Simulation summary

Formula  Symmetry  Case  Functional  Remark  Bulk modulus K [GPa]  observed
Al2TaZr  No. 123  -  PET-OMAD-S (machine-learned potential)  -  132  -
ZnLi3  No. 225  -  PET-MAD-S 1.6 (machine-learned potential)  -  23  -
AgCd2InSe4  Cm  -  MACE-MPA-0 (machine-learned potential)  -  39  -
Bi2Cd3S2Cl8  No. 12  -  PET-OMAD-S+D3(BJ) (machine-learned potential)  -  36  -
aluminum  No. 225  -  LDA  -  84  bulk modulus 70 GPa (typical value)
Sn8HgAu  No. 21  -  PET-MAD-S 1.6 (machine-learned potential)  -  52  -
Hg3S2Se  No. 44  at the lattice parameters of Cd3S2Se  Stillinger-Weber (force field)  -  65  -
HfZrSr2O6  No. 12  -  SevenNet-0 (machine-learned potential)  -  156  -
MoWS2Se2  No. 187  -  PBE+D3(BJ)  -  61  -
TiWAl  P-6m2  -  EAM (force field)  -  135  -
KF  Fm-3m  -  PET-OMAD-S (machine-learned potential)  -  31  bulk modulus 29.3 GPa (carobbiite, isothermal, static compression)
fcc gold  -  -  SevenNet-l3i5 (machine-learned potential)  -  139  bulk modulus 180 GPa (fcc)
body-centered cubic potassium metal  -  -  optB88-vdW  -  7  bulk modulus 3.1 GPa (293 K)
AgMn  No. 221  -  LDA  not the ground state  118  -
MgO  F-43m  on the lattice of ZnO  PET-OMat-S (machine-learned potential)  -  109  unstrained MgO (cubic, Fm-3m): bulk modulus 160 GPa
rocksalt lithium fluoride  -  -  SCAN  -  86  bulk modulus 67.1 GPa (rocksalt, 293 K)
wurtzite gallium(III) phosphide  No. 186  -  GFN1-xTB (tight binding)  -  69  GaP (cubic, F-43m): bulk modulus 89 GPa
GaIn3P3Sb  No. 25  -  PET-MAD-S 1.6 (machine-learned potential)  -  60  -
AlCuCo2  No. 123  -  EAM (force field)  -  112  -
Mg2Cd2S3Te  No. 47  -  SevenNet-l3i5 (machine-learned potential)  -  65  -
Al2CuAg  No. 25  -  MACE-MPA-0 (machine-learned potential)  -  98  -
NaCl-type thallium(I) iodide  -  -  r2SCAN  -  16  TlI (Cmcm): bulk modulus 17.1 GPa
PdCo3GeSi3  No. 146  -  MACE-MPA-0 (machine-learned potential)  -  198  -
Cd6ZnSeTe6  Cm  -  Stillinger-Weber (force field)  -  45  -
hexagonal tantalum diboride  -  -  r2SCAN  -  316  bulk modulus 336.3 GPa (AlB2-type hexagonal, powder, equation of state from high-pressure X-ray diffraction)
Sr2PbTiO6  Fm-3m  -  SevenNet-l3i5 (machine-learned potential)  -  143  -
cubic cesium tin tribromide  No. 221  -  LDA  -  25  -
Si2CO6  C2  -  PBEsol  -  81  -
GeSi4C5  No. 160  -  PET-MAD-S 1.6 (machine-learned potential)  -  202  -
CdHgZn2S4  Cm  -  PBE  -  58  -
HgCd4S5  No. 82  -  Stillinger-Weber (force field)  -  62  -
PbSrSe2  No. 166  at the lattice parameters of CaPbSe2  MACE-MPA-0 (machine-learned potential)  -  61  -